Q: What does TASK give for Cs$_2$B$_2$ZrO$_6$ (R$\bar{3}$m) (remark: doubtful)?
A: The hole mass (harmonic mean over directions) is 1.862 m_e.

Task: estimate the PBEsol result for PbCa$_2$Sb$_2$ (Immm).
Answer: volume 29.3 Å³/atom

Q: What does PET-MAD-S 1.6 (machine-learned potential) give for PtMgTe (F$\bar{4}$3m)?
A: The shear modulus (Hill average) is 27.98 GPa, the Young's modulus (Hill average) is 76.17 GPa, the elastic constant C11 is 123.0 GPa, the elastic constant C12 is 75.70 GPa, the elastic constant C44 is 31.32 GPa and the Poisson's ratio (Hill average) is 0.361.

Task: estimate the r²SCAN result for ZnNaRbS$_2$ (C2/c).
Answer: static permittivity 9.4

Task: estimate the r²SCAN result for SnGe6Si (P3m1) (at 0.5 GPa).
Answer: change in volume -0.714 %

Q: What does r²SCAN give for AlLiTe$_2$ (P$\bar{3}$m1)?
A: The mean electron mass is 0.29 m_e.

Q: What does r2SCAN+rVV10 give for cubic Laves phase Rh$_2$La?
A: The density of states within about 0.2 eV of the Fermi level is 0.457 states/eV per atom.

Q: What does r2SCAN+D3(BJ) give for ZnSiN$_2$ (R3m) ((10$\bar{1}$0)-plane biaxial strain: -1.5%)?
A: The volume is 10.2 Å³/atom.

Q: What does HSE06 give for NbMo4 (R-3m)?
A: The density of states within about 0.2 eV of the Fermi level is 0.386 states/eV per atom, the shear modulus (Hill average) is 115.6 GPa, the Young's modulus (Hill average) is 303.1 GPa, the elastic constant C11 is 413.1 GPa, the elastic constant C12 is 177.9 GPa and the elastic constant C13 is 207.9 GPa.

Task: estimate the HSE06 result for ZnLi$_2$F$_4$ (I4/mmm).
Answer: computed band gap 6.65 eV

Task: estimate the HSE06 result for RhVNb$_2$ (P4/mmm) (remark: without LO-TO splitting).
Answer: top optical phonon 293 cm-1

Q: What does HSE06 give for PdTi$_8$ (I4/mmm)?
A: The density of states within about 0.2 eV of the Fermi level is 1.188 states/eV per atom.

Q: What does r²SCAN give for In$_2$AgSbTe$_2$ (I$\bar{4}$m2)?
A: The energy of formation is -0.32 eV/atom.

Q: What does PBEsol give for GaBaSi (Pmmm)?
A: The energy of formation is -0.51 eV/atom.

Task: estimate the HSE06 result for ZnAg$_2$SiO$_4$ (Pc) (+0.5% uniaxial deformation along [001]).
Answer: computed smallest direct gap 2.306 eV, energy relative to the unstrained cell 0.081 meV/atom and uniaxial stress, positive in tension 0.374 GPa

Task: estimate the PBEsol result for ZrTiV10 (C2/m).
Answer: energy of formation 0.09 eV/atom

Task: estimate the PBEsol result for K$_2$CsSb (Fm$\bar{3}$m).
Answer: volume 39.1 Å³/atom

Task: estimate the vdW-DF result for monoclinic Ag$_2$CO$_3$ ([001]–[010] shear strain: +1.5%).
Answer: energy relative to the unstrained cell 0.218 meV/atom and shear stress 0.331 GPa

Q: What does HSE06 give for Ni8Al3C (P422)?
A: The computed band gap is 0.00 eV.

Q: What does CAM-B3LYP give for rock-salt CaO (under 4 GPa pressure)?
A: The volume is 13.5 Å³/atom.
In the lab, CaO (Fm-3m) at ambient pressure shows a volume of 13.92 Å³/atom (298 K, diffraction).

Task: estimate the MACE-MPA-0 (machine-learned potential) result for In$_2$ZnS$_2$Te$_2$ (P1).
Answer: shear modulus (Hill average) 16.01 GPa, Young's modulus (Hill average) 40.88 GPa, highest zone-centre vibration of the computed cell 285.5 cm⁻¹, Poisson's ratio (Hill average) 0.276, longitudinal speed of sound in a polycrystal 3.283 km/s and transverse speed of sound in a polycrystal 1.825 km/s

Task: estimate the r²SCAN result for ZnPt$_3$V$_2$ (P4/mmm) (-0.75% uniaxial deformation along [001]).
Answer: volume 14.0 Å³/atom

Q: What does SCAN give for Na$_2$KAs (Fm$\bar{3}$m)?
A: The computed band gap is 1.20 eV.

Q: What does r2SCAN+D3(BJ) give for HfTaSe4 (C2/m)?
A: The lattice constant a is 6.272 Å, the lattice constant b is 3.620 Å, the lattice constant c is 12.44 Å, the density is 7.937 g/cm³, the mean distance to the nearest neighbour is 2.627 Å and the mean distance from Hf to its 6 nearest neighbours is 2.640 Å.

Q: What does r²SCAN give for ZnBaOTe (P6$_3$mc) (remark: without LO-TO splitting)?
A: The top optical phonon is 573 cm-1.

Task: estimate the PBEsol result for AlZn$_3$Ni$_3$ (R$\bar{3}$m) (remark: without LO-TO splitting).
Answer: top optical phonon 351 cm-1

Task: estimate the r²SCAN result for ZnInTi$_2$ (P4/mmm).
Answer: density of states within about 0.2 eV of the Fermi level 1.056 states/eV per atom, mean Fermi velocity 2.389 10⁵ m/s, Drude plasma energy (mean over directions) 3.520 eV, Drude plasma energy (in the basal plane) 3.862 eV, Drude plasma energy (along c) 2.711 eV and resistivity times mean free path, ρλ (mean over directions) 11.26 10⁻¹⁶ Ω m²

Q: What does PBEsol give for AlNi$_6$Zr (P4/mmm) (under 4 GPa pressure)?
A: The volume is 11.5 Å³/atom.

Task: estimate the PET-MAD-S 1.6 (machine-learned potential) result for W3Mo5 (P4mm).
Answer: elastic constant C44 102.7 GPa, Poisson's ratio (Hill average) 0.279, longitudinal speed of sound in a polycrystal 5.036 km/s, transverse speed of sound in a polycrystal 2.789 km/s and elastic Debye temperature 368.1 K

Q: What does LDA give for Mg2ScSn (P4/mmm) (remark: without LO-TO splitting)?
A: The top optical phonon is 282 cm-1.

Task: estimate the PBEsol result for Ca$_3$N$_2$ (P6$_3$/mmc).
Answer: computed smallest direct gap 1.460 eV
Measurements on Ca3N2 (α, anti-bixbyite, Ia-3) find a band gap of 1.55 eV.

Q: What does r2SCAN+D3(BJ) give for Al$_2$InSb$_3$ (Imm2)?
A: The computed band gap is 1.32 eV.